DFT results

Within HSE06, Cs2UI5Br in I4mm is found to have a highest spin moment of any atom of 1.962 μB. In2SbSe(110) surface in P4/mmm (11.9-Å-thick slab) was studied in BEEF-vdW (remark: doubtful: it includes the strain energy of another functional's geometry), where its specific surface energy equals 0.23 J m⁻². A neutral N interstitial in ZrRuAu2 in P4/mmm (32-atom cell) was studied in rMS-RPBEl, where its DOS within ~0.4 eV of EF equals 0.320 states/eV per atom. A neutral Nb-on-Ta antisite defect (Nb_Ta) in TaNbPd in P4/nmm (24-atom simulation cell, with respect to the elemental phases) was studied in r²SCAN+SOC (remark: doubtful: it includes the strain energy of another functional's geometry), where its ΔEf equals 0.09 eV. CdSn3Se4(10-10) surface in R-3m (3.6-Å-thick slab) was studied in r²SCAN, where its specific surface energy equals 0.34 J m⁻². Within HSE06, the (100) surface of TaWO4 in Pmn21 (4.1 Å film) (remark: doubtful: it includes the strain energy of another functional's geometry) is found to have a specific surface energy of 1.69 J m⁻². Ni3Ag5 in Cmmm was studied in PBEsol+DMFT, where its largest long-lived d-shell local moment in the paramagnetic state equals 0.527 μB, its largest unscreened (instantaneous) d-shell local moment equals 1.006 μB and its effective mass enhancement equals 2.818. Within HSE06, C substituting for N (site 4 of 5) in In3Ga3N5As in Cm (1 in 15) is found to have a DOS within ~0.4 eV of EF of 0.030 states/eV per atom. Within PBEsol, V4AlSe8(001) surface in F-43m (5.0-Å-thick slab) is found to have a highest spin moment of any atom of 0.708 μB. Within BEEF-vdW, TiRuFeAl(110) surface in F-43m (6.3-Å-thick slab) is found to have a total magnetic moment per atom of 0.26 Bohr magnetons per atom. Ta2Mo3(0001) surface in R-3m (13.9-Å-thick slab) was studied in AM05 (remark: doubtful: it includes the strain energy of another functional's geometry), where its specific surface energy equals 3.81 J m⁻². A neutral Ba vacancy defect (Vac_Ba) in Ba2SrReO6 in R-3 (30-atom supercell) was studied in PBE0-1/3, where its calculated max. energy gap near EF equals 2.583 eV, its calculated energy gap between occupied and unoccupied states equals 1.014 eV, its total spin moment ms of the cell equals 1 μB and its highest spin moment of any atom equals 0.481 μB. Within r²SCAN, the (010) surface of Sc5GaN6 in C2/m (9.4 Å film) is found to have an E_vac − E_CBM of 2.36 eV. Within rVV10, aluminium selenide in Cmc21 is found to have an incompressibility of 38 GPa. BaIn4Ga3 in P4/mmm was studied in BEEF-vdW, where its DOS within ~0.4 eV of EF equals 0.349 states/eV per atom. Within PBEsol, Ni substituting for Ag in chalcopyrite AgAlSe2 in I-42d (1 in 8) (remark: doubtful) is found to have a calculated max. energy gap near EF of 0.217 eV. In the lab, undoped AgAlSe2 (I-42d) shows a band gap of 2.55 eV. Ag5Cu3(100) surface in I4mm (9.9-Å-thick slab) was studied in OFR2 (remark: doubtful: it includes the strain energy of another functional's geometry), where its specific surface energy equals 1.19 J m⁻². Within r²SCAN, Ti3Bi in I4/mcm is found to have a calculated band-gap energy of 0.00 eV. Measurements on Ti3Bi (phase not stated) find a band gap of 0 eV (a metal, no gap). Within mBEEF, LaV6Sn6 in P6/mmm is found to have a DOS within ~0.4 eV of EF of 0.617 states/eV per atom. Within PBEsol, Y2GeAs(001) surface in Cmcm (4.0-Å-thick slab) is found to have a vacuum work function of 3.07 eV. Within r²SCAN, ullmannite-type IrSbSe in P213 (remark: doubtful: two programs disagree under PBEsol) is found to have an imaginary refractive index (589 nm) of 0.765. Within r²SCAN+D3(BJ)-ATM, a neutral Y vacancy defect (Vac_Y) (site 1 of 2) in Y3Sc2AlN6 in C2/m (36-atom simulation cell, with respect to the elemental phases) is found to have a ΔEf of 8.49 eV. Within HSE06, BaMg2FeH8(10-10) surface in P-3m1 (11.7-Å-thick slab) is found to have an ionisation energy of 5.17 eV. Within PBEsol+DMFT, a neutral Fe vacancy (next to 8 Fe) in Fe7Rh in Im-3m (32-atom cell) is found to have a largest long-lived d-shell local moment in the paramagnetic state of 2.394 μB and a largest unscreened (instantaneous) d-shell local moment of 2.694 μB.